Task: estimate the r2SCAN result for substitutional lithium on the silver site (site 1 of 7) in In$_2$Ag$_7$Au$_3$ (P3m1) (site fraction 1/28).
Answer: lattice parameter a 3.002 Å, lattice constant c 28.16 Å, ⟨d⟩ from the doped site to its 12 NNs 2.959 Å and lattice volume change on a per-atom basis -0.201 %

Task: estimate the HSE06 result for substitutional silver on the titanium site in ramsdellite titania (site fraction 1/8).
Answer: lattice parameter a 9.614 Å, lattice constant b 2.964 Å, lattice constant c 4.931 Å, ⟨d⟩ from the doped site to its 6 NNs 2.070 Å and lattice volume change on a per-atom basis 3.066 %

Q: What does r2SCAN give for Sn$_2$Zn$_3$O$_7$ (Cmc2$_1$)?
A: The lattice parameter a is 18.79 Å, the lattice constant b is 5.326 Å and the lattice constant c is 5.311 Å.

Task: estimate the r2SCAN result for substitutional silicon on the gallium site (site 2 of 3) in Ga$_2$InAs$_3$ (Pmm2) (site fraction 1/8).
Answer: lattice parameter a 4.105 Å, lattice constant b 12.46 Å, lattice constant c 5.808 Å, ⟨d⟩ from the doped site to its 4 NNs 2.417 Å and lattice volume change on a per-atom basis 0.778 %

Task: estimate the r2SCAN result for AuFrCl$_3$ (I4/mmm).
Answer: lattice parameter a 7.576 Å and lattice constant c 11.05 Å

Task: estimate the PBEsol result for substitutional copper on the platinum site (next to 2 Mo, 6 Ni and 4 Pt) in Ni$_5$Pt$_6$Mo (Cmmm) (site fraction 1/18).
Answer: lattice parameter a 3.786 Å, lattice constant b 11.35 Å, lattice constant c 7.303 Å, ⟨d⟩ from the doped site to its 12 NNs 2.607 Å and lattice volume change on a per-atom basis -0.754 %

Q: What does PBEsol give for substitutional lead on the lanthanum site in rhombohedral LAO (site fraction 1/8)?
A: The lattice parameter a is 5.359 Å, the lattice constant c is 13.05 Å, the ⟨d⟩ from the doped site to its 12 NNs is 2.697 Å and the lattice volume change on a per-atom basis is 0.237 %.

Task: estimate the r2SCAN result for S substituting for O in Sn2OF5 (C2/m) (1 in 4).
Answer: lattice parameter a 9.306 Å, lattice constant b 6.907 Å, lattice constant c 8.418 Å, ⟨d⟩ from the doped site to its 3 NNs 2.420 Å and lattice volume change on a per-atom basis 4.729 %

Task: estimate the HSE06 result for Sr$_4$LiB$_3$N$_6$ (Im-3m).
Answer: lattice parameter a 7.450 Å, mass density 3.806 g/cm³, average nearest-neighbor distance ⟨d$_{NN}$⟩ 1.798 Å and average bond length from Sr to its 6 closest atoms 2.686 Å
Experiment gives Sr4LiB3N6 (Im-3m) a = 7.456 Å (X-ray diffraction) and a density of 3.797 g/cm³ (cubic, X-ray density).

Task: estimate the r2SCAN result for substitutional boron on the nitrogen site in Zn$_3$Ti$_3$N (Fd-3m) (site fraction 1/4).
Answer: lattice parameter a 11.46 Å, ⟨d⟩ from the doped site to its 6 NNs 2.191 Å and lattice volume change on a per-atom basis 1.589 %

Task: estimate the PBEsol result for Pt$_2$GeSi$_2$ (P2$_1$/m).
Answer: lattice parameter a 5.968 Å, lattice constant b 3.602 Å, lattice constant c 7.870 Å, mass density 10.20 g/cm³, average nearest-neighbor distance ⟨d$_{NN}$⟩ 2.410 Å and β angle of the conventional unit cell 92.52 degrees

Q: What does PBEsol give for Zn substituting for Cr in MgCr2Te4 (I41/amd) (1 in 8)?
A: The lattice parameter a is 8.106 Å, the lattice constant c is 11.51 Å, the ⟨d⟩ from the doped site to its 6 NNs is 2.796 Å and the lattice volume change on a per-atom basis is 0.290 %.

Task: estimate the PBEsol result for substitutional gold on the germanium site in Hf$_2$Ge (I4/mcm) (site fraction 1/8).
Answer: lattice parameter a 6.570 Å, lattice constant c 5.277 Å, ⟨d⟩ from the doped site to its 10 NNs 2.800 Å and lattice volume change on a per-atom basis 1.086 %

Q: What does r2SCAN give for substitutional iron on the aluminum site in A15 AlV$_3$ (site fraction 1/8)?
A: The lattice parameter a is 4.768 Å, the ⟨d⟩ from the doped site to its 12 NNs is 2.621 Å and the lattice volume change on a per-atom basis is -1.165 %.

Task: estimate the r2SCAN result for MgCd2ZnS4 (I-4).
Answer: lattice parameter a 5.708 Å and lattice constant c 11.34 Å

Task: estimate the r2SCAN result for substitutional niobium on the titanium site in Fe$_4$TiMg (F-43m) (site fraction 1/4) (remark: doubtful).
Answer: lattice parameter a 6.876 Å, ⟨d⟩ from the doped site to its 16 NNs 2.887 Å and lattice volume change on a per-atom basis -0.533 %